Calculated properties

- bytízite (Cu₃SbSe₃): DFT-HSE06 calculated direct gap Eg^dir 1.52 eV, bandgap calculated with spin–orbit coupling (SOC) 1.27 eV [expt.: band gap 0.95 eV (powder, 295 K, optical absorption edge)]
- KNbOI₄ [C2, monoclinic]: DFT-HSE06 calculated direct gap Eg^dir 1.42 eV
- Ba₂OTe [P4/nmm, tetragonal]: DFT-HSE06 calculated direct gap Eg^dir 2.64 eV, bandgap calculated with spin–orbit coupling (SOC) 2.39 eV, theoretical density 5.40 g/cm^3, energy above the convex hull of competing phases -44 meV/atom [expt.: optical gap 2.93 eV (for light polarised perpendicular to c, at an unstated temperature, by optical absorption, on a thin flake of a single crystal)]
- CsVWO₆ [Imma, orthorhombic]: DFT-HSE06 calculated direct gap Eg^dir 3.05 eV, bandgap calculated with spin–orbit coupling (SOC) 2.85 eV